Computed values

We ran DFT (r2SCAN) on Fe3Zn3B in Pm and found that its formation energy is 0.2 eV atom⁻¹. When RbCrTiO4 in P21/m is calculated with hybrid DFT (HSE06), the theoretical energy band gap is 3.7 eV. We ran DFT (r2SCAN) on Ti3MoC4 in Cmmm and found that its shear modulus is 210 GPa and its elastic modulus (E) is 507 GPa. We ran DFT (r2SCAN) on the (221) surface plane of beta-NiAl (NSP calculation) and found that its surface energy is 2.1 J m-2. We ran DFT (r2SCAN) on the (001) surface of Zr2Se3 in C2/m and found that its surface energy is 0.6 J m-2. When HgTiO3 in R-3 is calculated with DFT (r2SCAN) (remark: no self-trapped carrier was found), the energy gain on self-trapping of an excess electron is 0.00 eV. We ran HSE06+D3 on PbThO4 in C2/c and found that its magnetization M is 0.0 μ_B/atom. We ran r²SCAN+rVV10 on the (102) surface plane of ScGe2VSe6 in F222 and found that its work function is 5.2 eV. We ran r²SCAN+U on Li3NiFeSc3O8 in C2 and found that its formation energy is -2.8 eV atom⁻¹. When VSbO5 in P-1 is calculated with DFT (r2SCAN), the magnetization M is 0.0 μ_B/atom. When Fe6RuRh in Pmma is calculated with DFT (r2SCAN) (remark: the magnetic order is undecided), the magnetization M is 2.2 μ_B/atom. In the lab, LiTaO3 (rhombohedral, R3c) shows a formation enthalpy of -1416 kJ/mol (powder, 298 K, oxide melt solution calorimetry with thermochemical cycle). When ilmenite-type LiTaO3 in R-3 is calculated with DFT (r2SCAN), the formation energy is -2.9 eV atom⁻¹. We ran DFT (r2SCAN) on PtBe3 in I4/mmm and found that its shear modulus is 86 GPa and its elastic modulus (E) is 222 GPa. We ran hybrid DFT (HSE06) on Ba8Hf3Nb4O24 in Pm-3m and found that its ρ_calc is 7.04 g cm⁻³ and its decomposition energy (negative if stable) is 45 meV per atom. We ran DFT (r2SCAN) on Ru3PdAl4 in Pmmm and found that its magnetization M is 0.0 μ_B/atom. We ran DFT (r2SCAN) on Ti7Pt8AlSi8 in F-43m and found that its magnetization M is 0.0 μ_B/atom.